First-principles data

1. Sn7Ge3PbSi (P3m1): DFT (r2SCAN) density 5.697 g/cc, ⟨d_NN⟩ 2.678 Å, unit cell dimension a 4.450 Å, c 21.83 Å, mean interatomic distance between silicon and its 4 nearest neighbouring atoms 2.689 Å, mean interatomic distance between lead and its 4 nearest neighbouring atoms 2.720 Å
2. In₂B₃P₂Sb₃ (Imm2, #44): DFT (r2SCAN) density 5.213 g/cc, ⟨d_NN⟩ 2.280 Å, unit cell dimension a 3.524 Å, lattice constant b 3.549 Å, c 35.12 Å, average nearest-neighbor distance at the 2-coordinate P site 2.030 Å
3. PbSiS₄ (I4̄, #82): DFT (r2SCAN) effective mass of electrons 0.73 m₀
4. ZnHgS₂ (Cm, #8): DFT (PBEsol) bulk elastic modulus 69 GPa
5. Cu₂Nb (Immm, #71): DFT (r2SCAN) heat of formation 0.12 eV per atom
6. Ir₂CaBaGe₆ (Amm2, #38): DFT (r2SCAN) (remark: without LO-TO splitting) highest Γ-point phonon frequency 246 cm-1
7. Co₅Mo (Cmmm, #65): DFT (PBEsol) longitudinal sound speed in the polycrystalline material 6.459 km s⁻¹, shear sound speed (polycrystalline) 3.588 km s⁻¹, θ_D from the mean sound velocity 536.6 K
8. HgZn2TeSe2 (Imm2): hybrid DFT (HSE06) atomic volume 27.0 Å³ per atom
9. In4BAs4Sb (R3m): PET-MAD-S 1.6 (machine-learned potential) bulk elastic modulus 59 GPa
10. MgYIr2In2 (P-3m1): HSE12s calculated VBM–CBM gap 0.00 eV
11. In₃Sc₂N₅ (Imm2, #44): PET-OMat-S (machine-learned potential) softest optical mode frequency at q = 0 (negative if unstable) 79.73 cm-1, direction-averaged lattice contribution to the thermal conductivity at 300 K 35.08 W/(m K), κ_l,avg (300 K, no isotope scattering) 35.23 W/(m K)
12. CuO (P4₂/mmc, #131), +4.5% biaxial strain parallel to (100), zero out-of-plane strain: r²SCAN+rVV10 electronic DOS in a window of about ±0.2 eV centered on the Fermi energy 0.577 states/eV per atom, average v_F 2.825 10⁵ m/s, strain energy 52.30 meV atom⁻¹, ⟨σ_∥⟩ (tension positive) 16.36 GPa
13. Co7Ag (Fm-3m), on the lattice of Co7Cu: PBEsol+DMFT calculated VBM–CBM gap 0.00 eV
14. NbTaC₂ (I4₁/amd, #141): DFT (PBEsol) atomic volume 11.0 Å³ per atom
15. Al2BiSe (R-3m): DFT (PBEsol) atomic volume 22.5 Å³ per atom
16. Ti2MoNi (P4/mmm): DFT (r2SCAN) atomic volume 14.6 Å³ per atom
17. AlIn₃Sb₂As₂ (R3m, #160), (0001) in-plane biaxial strain of -2.4%: BEEF-vdW electronic DOS in a window of about ±0.2 eV centered on the Fermi energy 0.051 states/eV per atom, strain energy 10.56 meV atom⁻¹, ⟨σ_∥⟩ (tension positive) -2.280 GPa
18. AgCuBa₂O₃ (Cm, #8): DFT (r2SCAN) heat of formation -1.74 eV per atom
19. Ba2TaSnO6 (P4/mmm), -1.5% uniaxial strain along [110]: TM electronic DOS in a window of about ±0.2 eV centered on the Fermi energy 0.130 states/eV per atom, strain energy 2.345 meV atom⁻¹, uniaxial normal stress (compression negative) -3.222 GPa
20. YGeS (P4/nmm): LDA (VWN) electronic DOS in a window of about ±0.2 eV centered on the Fermi energy 0.329 states/eV per atom
21. Pd₅Sr (P6/mmm, #191): DFT (PBEsol) bulk elastic modulus 130 GPa
22. Bi₂GaBaLi (I4̄m2, #119): PBEsol+D3(BJ) calculated VBM–CBM gap 0.00 eV
23. ScAg₅F₈ (C2/m, #12): DFT (r2SCAN) (remark: without LO-TO splitting) highest Γ-point phonon frequency 475 cm-1
24. CdPt₂Fe (P4/mmm, #123): PBEsol+SOC electronic DOS in a window of about ±0.2 eV centered on the Fermi energy 0.678 states/eV per atom, maximum spin magnetic moment on a single atom 3.020 μ_B, largest absolute orbital contribution to an atom's magnetic moment 0.059 μ_B
25. Zn₂MgSrH₈ (Cmmm, #65): mBEEF reciprocal of the direction-averaged inverse hole effective mass 0.590 m₀
26. Sn4S2Se5Te (P3m1): DFT-LDA heat of formation -0.33 eV per atom
27. AgSi2P3 (Imm2): DFT (PBEsol) G_Hill 41.11 GPa, polycrystalline Young's modulus (Hill) 107.8 GPa, VRH Poisson's ratio 0.311, longitudinal sound speed in the polycrystalline material 6.341 km s⁻¹, shear sound speed (polycrystalline) 3.323 km s⁻¹, θ_D from the mean sound velocity 413.9 K
28. MoP (P6̄m2, #187), (112̄0) in-plane biaxial strain of +1%: BLYP atomic volume 15.5 Å³ per atom [lab value: unstrained MoP (P-6m2): volume = 14.35 Å³/atom (diffraction)]
29. Zn₂Mg₂S₃Te (Amm2, #38), [010] axis strained uniaxially by -3.6%: MACE-MPA-0 (machine-learned potential) atomic volume 23.7 Å³ per atom
30. CuMo₃ (P2/m, #10), in the unit cell of Mo₃Ag: EAM (force field) softest optical mode frequency at q = 0 (negative if unstable) 118.1 cm-1
31. Nb₃Ta₅Se₄ (I4mm, #107): PET-OMAD-S (machine-learned potential) (remark: doubtful: it includes the strain energy of another functional's geometry) mixing energy relative to Ta₂Se and Nb₂Se in the P4/nmm structure -19.28 meV atom⁻¹
32. PbZrY (P4/nmm, #129): optB88-vdW (remark: without LO-TO splitting) highest Γ-point phonon frequency 195 cm-1